Calculated properties

| Compound | Space group | System | Method | Remark | Result | experiment |
|---|---|---|---|---|---|---|
| Al3As2Sb(010) surface | Imm2 | 12.4 Å thin film | revTPSS | - | calculated Eg^dir 1.113 eV | - |
| Ni2Pd3Si3V | Amm2 | - | PBEsol | - | magnetic moment 0.13 μ_B/atom | - |
| TaWS3Te | P3m1 | - | r²SCAN+rVV10 | doubtful | density of states N(E) averaged over approximately EF ± 0.4 eV 0.365 states/eV per atom | - |
| CoLaSi(100) surface | P4/nmm | 4.1 Å thin film | vdW-DF-C09 | - | largest local magnetic moment (spin contribution) 0.000 μ_B | - |
| F2LiRb(001) surface | C2/c | 3.9 Å thin film | HSE06@PBE | - | electron affinity 0.86 eV | - |
| CdTe | - | (110) surface slab, t ≈ 12 Å, outermost Te atoms replaced with Se | HSE06@PBE | - | electron affinity 4.26 eV | - |
| O2Ti | - | (100) surface slab, t ≈ 12 Å, outermost O atoms replaced with S | PBEsol | - | mean nearest-neighbour distance 1.871 angstrom; thickness d from the bottommost to the topmost atom 12.86 angstrom; nearest-neighbour separation between a substitutional atom and the host film 2.289 angstrom | - |
| Mo2Si6W | - | (001) surface slab, ~10 Å thick ({100} of the parent tetragonal lattice) | AM05 | - | calculated bandgap 0.00 eV | - |
| PdS6Ta2 | C2/m | - | PBE | - | density of states N(E) averaged over approximately EF ± 0.4 eV 0.134 states/eV per atom | - |
| Ge | P43212 | - | HSE06@PBE | - | calculated width of the largest electronic gap close to EF 0.824 eV; calculated HOMO-LUMO energy gap ΔEHL 0.824 eV | - |
| NaAlSi | P4/nmm | - | AM05 | - | density of states N(E) averaged over approximately EF ± 0.2 eV 0.144 states/eV per atom | - |
| Al2AsGaP2(010) surface | Imm2 | 11.7 Å thin film | HSE06@PBE | - | electron affinity 4.04 eV | - |
| Pt2Si2Th | P4/nmm | - | r2SCAN | - | a-axis lattice constant 4.276 angstrom; unit-cell parameter c 9.803 angstrom; mass density 12.57 g/cc; mean nearest-neighbour distance 2.610 angstrom; minimum distance between any two atoms 2.436 angstrom | a = 4.255, c = 9.784 Å (diffraction) |
| beta-NNbO | - | - | PBE | - | volume per atom 10.8 A^3/atom | volume 10.65 Å³/atom (diffraction) |
| Ag2AlGaTe4 | I-4 | neutral silver vacancy (site 2 of 2), cell size N_atoms = 32 | r2SCAN | - | mean radial displacement of the defect's first coordination shell (positive outward) -0.187 angstrom; greatest distance moved by any host atom 0.203 angstrom | - |
| rhombohedral Al4C3 | R-3m | (11-20) surface, 5.0 Å film | HSE06 | - | IP 5.07 eV | - |
| In4STe3 | - | 2D sheet | r²SCAN+D3(BJ) | doubtful: it includes the strain energy of another functional's geometry | mixing energy relative to isostructural InTe and InS sheets 22.00 meV atom⁻¹ | - |
| NiO | R-3m | biaxially strained by -3% in the (0001) plane | PBE | - | a-axis lattice constant 2.881 angstrom; unit-cell parameter c 7.485 angstrom | unstrained NiO (NaCl type, rhombohedrally distorted, R-3m): a = 4.18 Å |
| cuprite Cu2O(111) surface | - | 4.9 Å thin film | HSE03 | - | calculated bandgap 1.77 eV | bulk Cu2O (cuprite, Pn-3m): band gap 2.0 eV |
| CNb2 | - | (10-10) surface slab, roughly 11 angstroms thick | PBE | - | a-axis lattice constant 3.136 angstrom; lattice constant b 4.986 angstrom; mean nearest-neighbour distance 2.161 angstrom; thickness d from the bottommost to the topmost atom 9.462 angstrom | - |
| C5Ta4(001) surface | I4/m | 4.4 Å thin film | PBE | - | mean nearest-neighbour distance 2.059 angstrom; slab thickness between the outermost nuclei 2.850 angstrom; minimum distance between any two atoms 2.038 angstrom | - |
| FeNbSe4 | P-6m2 | nickel dopant on an iron site, 1 out of 4 | LDA | - | density of states N(E) averaged over approximately EF ± 0.4 eV 0.721 states/eV per atom; spin polarisation of the electronic states near the Fermi level -16.19 %; total magnetization of the cell 5.044 μ_B; largest local magnetic moment (spin contribution) 1.747 μ_B | - |
| tetragonal WSi2 | I4/mmm | Ge substituting for Si, 1 in 18 | r2SCAN | doubtful: it includes the strain energy of another functional's geometry | ΔE_sub 0.81 eV | - |
| S3Sb2 | Pnma | 2D sheet, 1L | PBE+D3(BJ) | - | IP 5.39 eV | - |
| Cl4Hf | P2/c | - | optB88-vdW | - | volume per atom 25.8 A^3/atom | volume 27.35 Å³/atom (diffraction) |
| CSi4(100) surface | I-4m2 | 3.5 Å thin film | LDA | - | electron affinity 4.55 eV | - |
| zircon GeO4Th | - | - | r2SCAN | - | static dielectric constant 13.7 | - |
| Pb4SSeTe2 | R3m | - | SevenNet-l3i5 (machine-learned potential) | - | formation energy per atom -0.48 eV per atom | - |
| Cd5S2SeTe2 | Cm | neutral tellurium vacancy (site 1 of 2), 30-atom supercell, referenced to the pure elements | LAK | doubtful: it includes the strain energy of another functional's geometry | ΔEf 1.63 eV | - |
| BN | Fmm2 | 2D sheet, number of layers: 4 | rev-vdW-DF2 | - | calculated bandgap 3.65 eV | BN (hexagonal, P63/mmc): band gap 5.9 eV (monolayer, 298 K, approximate value) |
| Ge3Si8Sn | P3m1 | phosphorus dopant on a silicon site (site 4 of 8), 1 out of 24 | revPBE | doubtful | total magnetization of the cell 0.298 μ_B; largest local magnetic moment (spin contribution) 0.008 μ_B | - |
| TiTaS2Te2 | C2/m | - | PBE+D3(BJ) | - | volume per atom 22.4 A^3/atom | - |